hexagonal Au3In (P-6m2) was studied in r2SCAN (remark: doubtful), where its average v_F equals 10.99 10⁵ m/s.
Within PBE, orthorhombic Nb4C3N (Fmm2) is found to have a density of states N(E) averaged over approximately E_F ± 0.4 eV of 0.661 states/eV per atom.
Within PBEsol, wurtzite BeSe (under biaxial strain of -3% in the (0001) plane) is found to have a strain perpendicular to the (0001) plane of 1.093 %.
anti-Ruddlesden-Popper Ca4Sb2O (I4/mmm) (under biaxial strain of -3% in the (001) plane) was studied in r2SCAN, where its atomic volume equals 24.6 Å^3/atom. Experiment gives unstrained Ca4Sb2O (I4/mmm) a volume of 25.53 Å³/atom (diffraction).
Within PBE, rhombohedral LiPF6 (R-3) (under biaxial strain of +3% in the (0001) plane) is found to have an E_strain of 1.295 meV/atom and an average in-plane normal stress (+ tensile, − compressive) of 0.772 GPa.
Within CHGNet 0.3.0 (machine-learned potential), monoclinic IrPt (C2/m) (under an applied pressure of 4 GPa) is found to have an atomic volume of 14.9 Å^3/atom.
Within PET-MAD-S 1.6 (machine-learned potential), W6ZnSiSe6 (P-6) is found to have an atomic volume of 19.1 Å^3/atom.
Within PBE, Ho4NiCd (F-43m) is found to have a lattice parameter a of 13.42 Å. In experiments on it, a = 13.396 Å (Guinier powder X-ray diffraction).
Within PBEsol, orthorhombic Sr3NAs (Pnma) (keeping the Ca3NAs lattice) (remark: doubtful: the gap is so narrow that the bands may be inverted) is found to have a conduction-band effective mass of 0.40 m_0.
trigonal LaScO3 (P3m1) was studied in r2SCAN, where its formation energy from the elements equals -3.63 eV per atom.
Within PBE, cubic Ni21C6Sb2 (Fm-3m) is found to have a formation energy from the elements of 0.10 eV per atom.
Within B3LYP, monoclinic ordered MgSe0.25Te0.75 (Cm) is found to have a calculated min. direct gap of 3.278 eV.
wurtzite AlSb (P63mc) was studied in HSE06@PBE, where its calculated min. direct gap equals 1.508 eV. Experiment gives AlSb (zincblende, F-43m) a smallest direct gap of 2.39 eV (at zone centre, extrapolated to 0 K).
Within PET-OMat-S (machine-learned potential), monoclinic NiSnP2O8 (C2/m) is found to have a modulus of rigidity (Hill average) of 59.46 GPa, a Young's modulus (Voigt–Reuss–Hill average) of 144.5 GPa, a ν_H of 0.215, a v_L (polycrystal) of 6.133 km/s, a polycrystalline transverse sound velocity of 3.696 km/s and a Debye temperature from elastic constants of 536.3 K.
Within SevenNet-l3i5 (machine-learned potential), rhombohedral ordered In0.5Ga0.5P0.5Sb0.5 (R3m) (under uniaxial strain of +1.5% in the [11-20] direction) is found to have an E_strain of 0.892 meV/atom and a uniaxial normal stress (compression negative) of 0.672 GPa.
monoclinic Na2In2S3 (C2/m) was studied in RPBE, where its harmonic average of the effective mass of holes over crystal directions equals 0.664 m_0.